Q: What does HSE06 give for monoclinic HfTeO₅ in C2/c, No. 15?
A: The calculated band gap E_g is 3.9 eV.

Task: estimate the HSE06 result for orthorhombic strontium zincate in Pmc2₁, No. 26.
Answer: static dielectric constant 11

Task: estimate the isotropic Eliashberg theory in r2SCAN result for orthorhombic Ta₄SiC₂ in Cmcm, No. 63.
Answer: isotropic Eliashberg T_c (r2SCAN) 0.8 K

Task: estimate the Boltzmann equation in r2SCAN+rVV10 result for tetragonal Cu₂TeS in P-4m2, No. 115.
Answer: r2SCAN BTE coherent share of κ_lat at 300 K 1.18 % and mean relative phonon linewidth at 300 K (dispersion-corrected r2SCAN) 2.1 %

Q: What does r2SCAN give for tetragonal Ga₂SiS in I-42d, No. 122?
A: The r2SCAN Boltzmann-transport lattice thermal conductivity κ_l along the best-conducting direction at 300 K is 13.53 W/(m·K).

Task: estimate the r2SCAN result for C14 YMg₂.
Answer: ρ 2.92 g/cm^3, E_hull (compound itself excluded from the hull) -6 meV/atom, cohesive energy per atom 2.62 eV atom⁻¹ and density of states at the Fermi level 0.90 per eV per atom

Q: What does r2SCAN+rVV10 give for baddeleyite-type NbON in P21/c?
A: The cell volume per atom is 11 Å³/atom.
Measurements on it find a volume of 10.65 Å³/atom (diffraction).

Task: estimate the HSE06 result for monoclinic lanthanum(III) tungstate in C2/c, No. 15.
Answer: cell volume per atom 15 Å³/atom

Q: What does PBEsol give for rock salt hafnium(III) nitride in Fm-3m, No. 225?
A: The cell volume per atom is 11 Å³/atom.
As measured, HfN (Fm-3m) has a volume of 11.53 Å³/atom (diffraction).

Task: estimate the r2SCAN+rVV10 result for spinel CdSc₂Se₄.
Answer: B_0 67 GPa

Task: estimate the r2SCAN result for Co9Ge4B2 in I-42m.
Answer: average interband ε_2 from 800 to 2500 nm 33.7, mean absorption cross section per unit volume of a small sphere in water at wavelengths from 700 to 1350 nm 4.776 μm² per μm³ and mean absorption cross section per unit volume of a small sphere in water at wavelengths from 400 to 700 nm 15.9 μm² per μm³

Q: What does r2SCAN give for orthorhombic Mn₂VO₅ in Pnma, No. 62?
A: The ΔH_f is -2.3 eV atom⁻¹.

Q: What does the Boltzmann equation for a metal (on r2SCAN's electron-phonon coupling, with PBEsol's spin-orbit correction) give for BaHg in Pm-3m?
A: The conduction-electron mean free path at 300 K calculated with r2SCAN plus any correction for spin-orbit interaction is 6.3 nm, the ρ_ph(300 K) from r2SCAN with any SOC correction is 27.37 μΩ·cm, the electrical resistivity of a square nanowire 8 nm wide at 300 K (r2SCAN, with any SOC correction) is 38.9 μΩ·cm, the electron Drude lifetime τ_D at T = 300 K from r2SCAN, with spin–orbit correction if any is 8.7 fs, the ratio of the largest to the smallest principal resistivity is 1.00 and the intrinsic (phonon-limited) resistivity along the easy transport direction at 300 K is 27.37 μΩ·cm.

Task: estimate the Meep, on r2SCAN result for rhombohedral Fe₈Al₂Si in R-3m, No. 166.
Answer: contrast for dense lines and spaces on the mask 96.8 % and mask's best-focus shift between two pitches 5.7 nm

Q: What does r2SCAN give for Ca2SnO4 in Pbam?
A: The ΔH_f is -2.7 eV atom⁻¹.

Q: What does r2SCAN give for WNiB2 in Pnma?
A: The ρ_ph(300 K) along the best-conducting direction (r2SCAN) is 21.84 μΩ·cm, the resistivity ratio of the least conductive to the most conductive direction at the r2SCAN level is 1.43, the electrical resistivity due to phonon scattering at 77 K, calculated with Ziman's formula and the r2SCAN functional is 3.57 μΩ·cm, the phonon-limited temperature coefficient of resistivity α (r2SCAN, 300 K) is 0.400 % per K, the electron transport lifetime τ_tr at 300 K (Drude model, r2SCAN) is 17.2 fs and the intraband plasma energy at the r2SCAN level is 3.36 eV.

Task: estimate the r2SCAN result for tetragonal Mg₃ZnS₄ in I-42m, No. 121.
Answer: shear modulus μ 24 GPa and modulus of elasticity in tension 63 GPa

Q: What does G0W0@r2SCAN give for monoclinic Ag₂HgGeSeS₃ in Cm, No. 8?
A: The hole complexity factor (G0W0) is 2.4, the G₀W₀ quasiparticle hole mass in the direction of smallest mass is 0.39 mₑ, the G0W0 hole effective mass along the heaviest direction is 5.18 mₑ, the assured hole complexity factor (G0W0) is 2.0 and the assured hole DOS mass m_dh from single-shot GW is 1.17 mₑ.

Q: What does r2SCAN give for Mn2Ir in Cmmm?
A: The stabilisation energy of non-collinear magnetic order with respect to the lowest-energy collinear order is 28.7 meV per magnetic atom, the energy gain of noncollinear order at fixed geometry is 22.9 meV per magnetic atom, the energy lowering from the most stable planar or collinear to a non-coplanar spin structure is 0.0 meV per magnetic atom, the energy lowering from the trial's own spin structure to the most stable one found, whether collinear or non-collinear is 28.7 meV per magnetic atom, the ∠(S_i, S_j) for the closest spins that are neither parallel nor antiparallel is 152 ° and the m_net per magnetic atom (spins free to rotate) is 0.13 Bohr magnetons.

Q: What does r2SCAN give for monoclinic Y₄O in C2/c, No. 15?
A: The maximum local magnetic moment is 0.05 Bohr magnetons, the μ_0M is 0.00 T and the magnitude of the spin polarization at the Fermi level is 0.00 %.

Task: estimate the r2SCAN result for triclinic strontium metasilicate in P-1, No. 2.
Answer: static dielectric constant 8
In the lab, SrSiO3 (C2/c) shows a static permittivity of 7 (approximate value).

Q: What does HSE06 give for Al(IO3)3 in P63?
A: The calculated lowest direct bandgap is 5.18 eV, the ρ is 4.88 g/cm^3 and the E_hull (compound itself excluded from the hull) is -42 meV/atom.

Task: estimate the r2SCAN result for orthorhombic Mg₂HgS₃ in Fdd2, No. 43.
Answer: cell volume per atom 24 Å³/atom

Task: estimate the PBEsol, with independent particles result for tetragonal PrSbTe in P4/nmm, No. 129 (gap: HSE06, wavelength: 365, period: 100, width: 30, height: 150).
Answer: n (film, λ = 365 nm) 3.05 and k (film, λ = 365 nm) 2.37

Task: estimate the derived from AMSET without the carriers' screening of phonons (r2SCAN's bands fitted to HSE06's, with spin-orbit coupling), and from the phonons' Boltzmann equation (r2SCAN+rVV10) result for tetragonal CuZn₂InSe₄ in I-42m, No. 121.
Answer: p-type zT_max at 600 K with κ_lat extrapolated from 300 K 0.218

Q: What does r2SCAN give for hexagonal MnCu₄In in P6₃mc, No. 186?
A: The shear modulus μ is 47 GPa and the modulus of elasticity in tension is 125 GPa.

Q: What does r2SCAN give for tetragonal PdZn₃ in I4/mmm, No. 139?
A: The ΔH_f is -0.4 eV atom⁻¹.

Task: estimate the r2SCAN result for NbMnPd6 in P4/mmm.
Answer: B_0 178 GPa

Q: What does Boltzmann equation in the hybrid HSE06 give for tetragonal lanthanum cobalt phosphide oxide in P4/nmm, No. 129?
A: The ratio of coherences' conductivity κ_C to total lattice thermal conductivity at 300 K (Boltzmann equation, HSE06) is 0.70 % and the average phonon linewidth as a percentage of frequency at 300 K from a BTE calculation at the HSE06 level is 0.92 %.

Task: estimate the isotropic Eliashberg theory in r2SCAN result for rock salt scandium monosulphide in Fm-3m, No. 225.
Answer: isotropic Eliashberg T_c (r2SCAN) 8.2 K
In experiments on it, the superconducting temperature is 4.8 K (by specific heat, on a polycrystal).

Task: estimate the an optimally tuned hybrid (PBE-based, with a spin-orbit correction) result for monoclinic lead niobate in C2/c, No. 15.
Answer: calculated optimally tuned hybrid-functional separation between the lowest direct gap and the fundamental gap 0.02 eV

Q: What does HSE06 give for trigonal Ag₂InGaO₄ in P-3m1, No. 164?
A: The ΔH_f is -1.1 eV atom⁻¹.